DFT results

crystal & space group & case & functional & remark & result & experimental value \\
\hline
BiAl3O6 & R3 & - & revPBE & doubtful: it includes the strain energy of another functional's geometry & formation energy per atom -2.28 eV/atom & - \\
HgB$_2$TiO$_6$ & R-3, No. 148 & - & MACE-MPA-0 (machine-learned potential) & - & C$_{44}$ 10.19 GPa & - \\
Mo$_2$SSe$_3$ & P3m1, No. 156 & - & optB88-vdW & - & V/N 20.6 Å3/atom & - \\
ZrRuC & P-62m, No. 189 & - & DFT (PBE) & - & electronic DOS in a window of about ±0.2 eV centered on the Fermi energy 0.502 states/eV per atom & - \\
fluorite-type cobalt disilicide & Fm-3m, No. 225 & -2% biaxial strain in the (001) plane & SevenNet-l3i5 (machine-learned potential) & - & V/N 12.8 Å3/atom & unstrained CoSi2 (Fm-3m): volume = 12.87 Å³/atom (diffraction) \\
TaGe & P63/mmc & - & r2SCAN meta-GGA & - & V/N 21.8 Å3/atom & - \\
SiO2 & C2/c & -4.5% uniaxial strain along [010], other dimensions held & DFT (PBEsol) & - & static dielectric constant 4.1 & unstrained SiO2 (amorphous, vitreous silica): static permittivity = 4 \\
Ga$_7$As$_3$Sb$_4$ & Cm, No. 8 & - & PET-OMAD-S (machine-learned potential) & - & Debye temperature derived from elastic moduli 265.5 K & - \\